DFT results

| crystal | symmetry | theory | remark | bulk modulus [GPa] | experiment |
|---|---|---|---|---|---|
| MgSnSb2 | I-42d | DFT (r2SCAN) | - | 41 | - |
| Lu2Pt5Si2 | P4/mmm | PET-OMat-S (machine-learned potential) | - | 165 | - |
| FeMnZn4 | Immm | DFT-PBEsol | - | 125 | - |
| CaPb2Te3 | Immm | DFT (r2SCAN) | - | 42 | - |
| Co4FeW3 | I4/mmm | DFT-PBEsol | - | 290 | - |
| In2MgTe4 | Ama2 | DFT (r2SCAN) | - | 25 | - |
| Li5PS | P4/mmm | DFT-PBEsol | - | 44 | - |
| CoLaSn | P4/nmm | MACE-MPA-0 (machine-learned potential) | - | 55 | - |
| UGe3 | Pm-3m | DFT-PBEsol | - | 127 | - |
| Ge2Nb3Ru3Si | P31m | PET-OMat-S (machine-learned potential) | - | 194 | - |
| HgInTeI | P3m1 | MACE-MPA-0+D3(BJ) (machine-learned potential) | - | 17 | - |
| Cu2AlInO4 | R-3m | hybrid DFT (HSE06) | - | 154 | - |
| Cu2NbTa3W2 | Pmm2 | MACE-MPA-0 (machine-learned potential) | - | 210 | - |
| LaCoRhPt3 | Imma | SevenNet-l3i5 (machine-learned potential) | not the ground state | 170 | - |
| EuLi4P3 | P4/mmm | DFT-PBEsol | - | 48 | - |
| Au3Mg | I4/mmm | SevenNet-0 (machine-learned potential) | - | 109 | - |
| MnPRu | P-62m | DFT (r2SCAN) | not the ground state | 196 | bulk modulus = 158 GPa (hexagonal Fe2P-type, powder, 300 K, high-pressure synchrotron XRD) |
| SrPbTeO6 | P312 | DFT (r2SCAN) | - | 91 | - |
| PtPdCd4 | P4/mmm | PET-OMat-S (machine-learned potential) | - | 72 | - |
| Mg2SrZn6 | Immm | MACE-MPA-0 (machine-learned potential) | - | 37 | - |
| Ag2MnSiSSe3 | Cm | MACE-MPA-0 (machine-learned potential) | - | 48 | - |
| Ba2CoCuN | P4/mmm | DFT (r2SCAN) | - | 61 | - |
| AgCuGeHgSe4 | Aem2 | PET-OMat-S (machine-learned potential) | - | 49 | - |
| AuLiO4Sr2 | P4/mmm | vdW-DF2 | - | 84 | - |
| CdIn2Te2 | P21/m | PET-OMAD-S (machine-learned potential) | - | 28 | - |
| HfTiW2Si2 | Amm2 | MACE-MPA-0 (machine-learned potential) | - | 229 | - |
| Al3Rh2Ru | P4/mmm | MACE-MPA-0 (machine-learned potential) | - | 202 | - |
| ordered CaSi0.25Ge0.75 | Cm | DFT (r2SCAN) | - | 53 | - |
| Ge3MoW4 | I4/mcm | PET-MAD-S 1.6 (machine-learned potential) | - | 219 | - |
| NbNi2PdSi4 | Pm | SevenNet-l3i5 (machine-learned potential) | - | 154 | - |
| Ba2Cu2NiO2Se2 | I4/mmm | SevenNet-l3i5 (machine-learned potential) | - | 65 | - |
| PbV3 | Cmcm | DFT-PBEsol | - | 133 | - |